DFT results

crystal; space group; case; theory; remark; result; observed
FeTaO4; P2/c; -; LDA+U; -; maximum spin magnetic moment on a single atom 4.139 μB; FeTaO4 (P42/mnm): ordered moment 2.96 μB (for Fe, 77 K)
lithiophilite (LiMnPO4); -; -; PBE+U; -; maximum spin magnetic moment on a single atom 4.553 μB; ordered moment 5.2 μB (olivine, for Mn, neutron diffraction)
Na4NiFe2O6; C2/m; -; DFT (r2SCAN); -; maximum spin magnetic moment on a single atom 2.710 μB; -
tetragonal PbVO3; -; ferromagnetically ordered; hybrid DFT (HSE06); -; maximum spin magnetic moment on a single atom 0.995 μB; -
FeCr2O5; Amm2; -; PBE+U; -; maximum spin magnetic moment on a single atom 4.320 μB; -
MoSn3S8; R-3m; -2.4% (11-20) biaxial strain; r²SCAN+rVV10; -; maximum spin magnetic moment on a single atom 1.570 μB; -
Pb4MnS2Te3; C2/m; +2% biaxial strain in the (001) plane; DFT (PBEsol); -; "maximum spin magnetic moment on a single atom 4.215 μB; elastic strain energy 5.530 meV per atom; average in-plane stress (tensile positive) 1.589 GPa"; -
CuZrWO6; P4_2nm; -; DFT (PBE); -; maximum spin magnetic moment on a single atom 0.718 μB; -
Gd2Sn2O7; Fd-3m; -3% biaxial strain in the (001) plane; DFT (PBE); -; "maximum spin magnetic moment on a single atom 6.773 μB; elastic strain energy 26.04 meV per atom; average in-plane stress (tensile positive) -10.38 GPa"; unstrained Gd2Sn2O7 (pyrochlore, Fd-3m): ordered moment 6 μB (for Gd, 0.1 K, powder neutron diffraction)
CoIn2MnO6; P2_1/c; -; PBE+U; -; maximum spin magnetic moment on a single atom 3.310 μB; -
KFeSe2; C2/c; -; DFT (PBEsol); -; maximum spin magnetic moment on a single atom 2.625 μB; ordered moment 3 μB (powder, for Fe, neutron diffraction)
SbVSe4; -; sheet; hybrid DFT (HSE06); not the ground state; maximum spin magnetic moment on a single atom 1.766 μB; -